| compound | symmetry | system | experimental value | functional | remark | result |
|---|---|---|---|---|---|---|
| ordered In0.5Ga0.5S0.5Se0.5 | No. 160 | freestanding sheet, 2-layer | - | PBE0 | doubtful | E_vac − E_VBM 6.10 eV |
| orthorhombic Ag2O4S | - | (010) facet, 5.7 Å thick film | - | HSE06@PBE | - | calculated minimum direct band gap 3.228 eV |
| Zr3Hg | Pm-3n | neutral Zr vacancy, 32-atom cell | - | PBEsol | - | avg. 1NN radial relaxation around the defect (+ outward, − inward) -0.028 Å; largest displacement magnitude among host-lattice atoms 0.222 Å |
| BiSSbTe2 | No. 160 | - | - | PET-OMAD-S+D3(BJ) (machine-learned potential) | - | bulk elastic modulus 49 GPa |
| GeSb2Te4 | No. 160 | freestanding sheet, 1L | - | r2SCAN+rVV10 | - | average nearest-neighbor distance ⟨d_NN⟩ 2.963 Å; vertical distance between the top and bottom atoms 11.09 Å; lattice parameter a 4.220 Å |
| ordered Sn0.5Ge0.5O2 | No. 65 | (010) facet, 6.6 Å thick film | - | HSE06 | - | CBM depth below vacuum 6.22 eV |
| AgLa3S7Si | No. 173 | - | volume 22.67 Å³/atom (293 K, diffraction) | PBEsol | - | average volume per atom 22.1 Å³/atom |
| copper arsenide Cu2As | No. 129 | - | a = 3.788, c = 5.942 Å (diffraction) | PBEsol | - | lattice parameter a 3.748 Å; lattice parameter c 5.847 Å |
| strontium zinc antimonide SrZn2Sb2 | No. 164 | (10-11) facet, 13.8 Å thick film | bulk SrZn2Sb2 (P-3m1): band gap 0.27 eV (polycrystal, thermal gap from the Seebeck maximum) | PBEsol | - | calculated band gap 0.23 eV |
| ordered K0.25Li0.75NbO3 | No. 146 | - | - | LDA | - | harmonic mean of the directional hole effective masses 2.603 mₑ |
| Al2As6Ga5P | No. 8 | tellurium substitutional on arsenic (site 5 of 6), 1-in-18 replacement | - | PBE | doubtful: it includes the strain energy of another functional's geometry | substitutional energy 0.80 eV |
| Co-Al compound CoAl6 | No. 12 | - | - | PBE | - | bulk elastic modulus 89 GPa |
| NaSbO2 | C2/c | (001) surface, 8.7 Å film | - | TPSS | - | CBM depth below vacuum 2.60 eV |
| Li4O4Si | No. 63 | - | Li4O4Si (P21/m): Young's modulus 138 GPa (ceramic), Poisson's ratio 0.24 (polycrystal, 293 K, 10% porosity) | MACE-MPA-0 (machine-learned potential) | - | Hill shear modulus 53.91 GPa; VRH-averaged elastic modulus E 134.4 GPa; ω_max(Γ) of the simulation cell 870.9 cm^-1; ν_H 0.247; longitudinal acoustic velocity (polycrystalline average) 8.286 km s⁻¹; transverse sound velocity v_t of the polycrystalline aggregate 4.805 km s⁻¹ |
| ordered Ba0.5Sr0.5F2 | No. 166 | (11-20) facet, 8.6 Å thick film | - | PBE | - | calculated minimum direct band gap 5.485 eV |
| ordered In0.75Al0.25Sb0.625As0.375 | No. 5 | - | - | PBE | - | ΔE_mix vs. Pmm2 In3AlSb4 and Pmm2 In3AlAs4 13.08 meV/atom |
| C3Nb4Si | No. 194 | hafnium substitutional on niobium (3-fold site), 12.5% Hf substitution | - | r2SCAN | - | lattice parameter a 3.191 Å; lattice parameter c 23.10 Å; average nearest-neighbor distance at the 3-coordinate dopant site 2.239 Å; relative change in mean atomic volume 1.270 % |
| pyrite-type O2Sn | - | - | O2Sn (cassiterite, P42/mnm): density 7 g/cm³ (synthetic) | PBEsol | - | lattice parameter a 5.103 Å; density ρ 7.531 g/cm³; average nearest-neighbor distance ⟨d_NN⟩ 2.084 Å; shortest interatomic distance 2.084 Å |
| GeNiRuSi | No. 4 | neutral germanium vacancy, pure-element reservoirs, 32-atom supercell | - | PET-OMAD-S (machine-learned potential) | - | formation energy E_f 1.54 eV |
| cadmium manganese selenide CdMnSe2 | No. 12 | neutral cadmium-on-manganese antisite, supercell of 32 atoms | - | PBE | - | calculated largest energy gap near the Fermi level 0.321 eV; calculated occupied-unoccupied gap 0.321 eV |
| 1T-SnSe2 | P-3m1 | sheet, 2 layers | - | HSE06@PBE | - | E_vac − E_VBM 6.37 eV |
| CoCuAl2 | P4/mmm | - | - | MS2 | - | density of states within about 0.4 eV of the Fermi energy 0.274 states/eV per atom; DOS spin polarization near E_F -7.34 %; largest local spin magnetic moment μ_spin 0.902 μ_B |
| RuCuAl2 | P4/mmm | (110) surface, 8.5 Å film | - | LDA | doubtful | electronic DOS g(E_F) 0.344 states/eV per atom |
| Au-Al compound AuAl | No. 11 | (010) facet, 7.0 Å thick film | - | PBEsol | doubtful: it includes the strain energy of another functional's geometry | surface energy γ 1.18 J/m² |